In4Se3Te2 [C2/m] by r²SCAN+rVV10 => incompressibility 50 GPa
1T-HfS2 by G0W0 from r²SCAN => onset of fast impact ionization (II) by conduction electrons in one-shot GW 5.98 eV, calculated Eg (G0W0, as used in the ionization rates) 1.90 eV, onset energy of fast impact ionization for holes (G0W0) 4.2 eV, electron lifetime τ(Ec + 15 eV) from G_0W_0 0.57 fs [experiment: band gap 1.96 eV (1T octahedral layered)]
Mg-Mn-Al compound Mg2Mn3Al [P63/mmc], double counting: fixed, bands: r2scan, kelvin: 600, wavelength: 5000 by r²SCAN+DMFT at 600 K with a fixed double counting => paramagnetic gap from the DMFT optics calculation 0.0 eV, reflectivity at 5000 nm (DMFT) 83 %, α_DMFT(λ = 5000 nm) 26.4 per μm, ratio of DMFT to DFT optical spectral weight up to 0.5 eV 92 %, solar-weighted absorptance of a smooth, flat surface from dynamical mean-field theory 38.5 %, T_vis of a 10 nm metal film from DMFT 25 %
chalcopyrite AgAlSe2 [I-42d], wavelength: 355, thickness: 2000, diameter: 50, bias: 3, gap: HSE06, bands: semilocal, hole mobility: 310 by HSE06, with r²SCAN's spin-orbit correction (remark: with an input set by hand) => calculated energy gap of the photodiode's absorbing layer 2.26 eV
GeLi2Te3 [Cmc21] by HSEsol => calculated direct gap Eg^dir 1.84 eV, calculated energy gap including spin-orbit interaction 1.23 eV, crystallographic density Dx 4.38 g/cm^3, decomposition energy ΔEd (compound minus competing phases) 36 meV/atom
C2Ca-III [C2/m] by HSE06 => total magnetic moment per atom 0.00 μB per atom
rock-salt LaO [Fm-3m] by r²SCAN => total magnetic moment per atom 0.00 μB per atom
Ho2V2C3 [C2/m] by r²SCAN, with independent particles => Im(ñ) of the film at 193 nm 1.86, film RI at 193 nm 1.62, thickness for OD 3 at 193 nm 58 nm